First-principles data

Within derived from DFT (r2SCAN), kesterite Ag2ZnGeS4 (space group I-4) is found to have an energy gap Eg of the r²SCAN calculation used as input to G₀W₀ of 1.46 eV.
Within DFT-HSE06, rhombohedral Na2CoGaO4 (space group R-3m, #166) is found to have a ΔEf of -1.69 eV atom⁻¹.
The (10-10) face of wurtzite mercury selenide was studied in DFT-PBEsol, where its E_vac − EF equals 5.20 eV.
When FeAsS (P21/c) is measured, the volume is 14.62 Å³/atom (diffraction). arsenopyrite (iron arsenic sulfide) was studied in DFT-r2SCAN, where its volume per atom equals 14.2 A^3/atom.
The (201) face of monoclinic Sc2Mn3Al (space group C2, #5) was studied in DFT-r2SCAN, where its E_vac − EF equals 3.44 eV.
rhombohedral Li2HfTeO6 (space group R3, #146) was studied in DFT-r2SCAN, where its volume per atom equals 10.6 A^3/atom.
The (11-20) face of rhombohedral calcium arsenate (space group R-3m, #166) was studied in r2SCAN+rVV10, where its E_surf equals 0.97 J/m^2.
The (211) face of cubic K4Sr(CN2)3 (space group Im-3m, #229) was studied in r2SCAN+rVV10 (remark: may be polar), where its E_surf equals 0.95 J/m^2.
Within r2SCAN+U, triclinic Li3Cr2(PO4)2F2 (space group P-1, #2) is found to have a net spin moment of 0.41 Bohr magnetons per atom.
The (110) face of suolunite (Ca2Si2O5(OH)2·H2O) was studied in r2SCAN+rVV10, where its VBM depth below vacuum equals 5.39 eV.
The (001) face of orthorhombic Cu4SnS4 was studied in DFT-r2SCAN, where its E_surf equals 0.35 J/m^2.
Within the relaxation of a second structure type (r2SCAN+rVV10), tetragonal CuZnTe2 (space group I-42d, #122) is found to have a DFT energy gap shift ΔEg (initial phase → α-NaFeO2-type polymorph) of 0.00 eV and a relative volume change on going to the α-NaFeO2-type phase of -17.9 %.
Within DFT-r2SCAN, the (121) face of orthorhombic FeCo2B (space group Pnma, #62) is found to have an E_surf of 2.68 J/m^2.
monoclinic Ti6CN2 (space group C2/m, #12) was studied in DFT-r2SCAN, where its net spin moment equals 0.00 Bohr magnetons per atom.
Within the RPA on formation and cohesion (on r2SCAN's orbitals), tetragonal Ba2TeSe2 (space group I4/mmm, #139) is found to have an E_coh (RPA) of 3.97 eV atom⁻¹ and a compound formation energy from RPA total energies of -1.86 eV atom⁻¹.
monoclinic Ca2VO3 (space group C2/m, #12) was studied in r2SCAN+U, where its volume per atom equals 12.3 A^3/atom.
Within DFT-r2SCAN, the (110) face of orthorhombic ZrMoN2 (space group Pnma, #62) is found to have an E_vac − EF of 3.57 eV.
The (212) face of orthorhombic CoInSn (space group Pnma, #62) was studied in DFT-r2SCAN, where its E_surf equals 0.79 J/m^2.
monoclinic ordered CaSiAs0.5P1.5 (space group C2, #5) was studied in DFT-HSE06, where its calculated bandgap equals 1.93 eV.
Within DFT-r2SCAN, rhombohedral Mn3Ge2 (space group R-3m, #166) is found to have a mass per unit volume of 6.83 g/cm^3, a decomposition energy (negative if stable) of 64 meV per atom, an E_coh per atom of 3.61 eV atom⁻¹ and an electronic density of states at the Fermi level N(EF) of 0.41 per eV per atom.
orthorhombic ZnSnSbP (space group I2_12_12_1, #24) was studied in DFT-HSE06, where its calculated min. direct gap equals 0.51 eV and its calculated Eg^SOC equals 0.38 eV.
Within DFT-r2SCAN, the (114) surface of FeCo5Ga2 (space group I4/mmm) is found to have an E_vac − EF of 4.81 eV.
TaFeGe (space group Pnma) was studied in DFT-PBEsol, where its volume per atom equals 13.7 A^3/atom.
orthorhombic Y2HfO5 (space group Cmcm, #63) was studied in DFT-r2SCAN, where its volume per atom equals 15.5 A^3/atom.
Within r2SCAN+DMFT at 600 K with a fixed double counting, stannite-type Cu2MnGeTe4 is found to have a relative DMFT spectral weight of the magnetic ions at the poorer gap edge (taken as 0 for no gap or a gap set by a wide band) of 0.00 % and a DMFT average long-lived local moment per Mn atom of 4.46 Bohr magnetons.
tetragonal Zr4WC4 (space group I4/m, #87) was studied in DFT-r2SCAN, where its bulk modulus K equals 211 GPa.
The (21-30) face of hexagonal tantalum nitride (space group P-62m, #189) was studied in DFT-r2SCAN, where its E_surf equals 3.07 J/m^2.
Within DFT-r2SCAN, perovskite CdVO3 (space group Pnma) is found to have a bulk modulus K of 210 GPa.
Within DFT-PBEsol, cubic Ti6SnBi (space group Pm-3, #200) is found to have a bulk modulus K of 122 GPa.
cubic CaCu3Ge4O12 (space group Im-3, #204) was studied in r2SCAN+U, where its volume per atom equals 9.4 A^3/atom.
Within DFT-r2SCAN, cubic Mn3ZnC (space group Pm-3m, #221) is found to have a mass per unit volume of 6.43 g/cm^3, a decomposition energy (negative if stable) of -26 meV per atom, an E_coh per atom of 3.87 eV atom⁻¹ and an electronic density of states at the Fermi level N(EF) of 0.38 per eV per atom.
The (122) surface of Li3Cu13 (space group Amm2) was studied in DFT-r2SCAN, where its E_surf equals 1.35 J/m^2.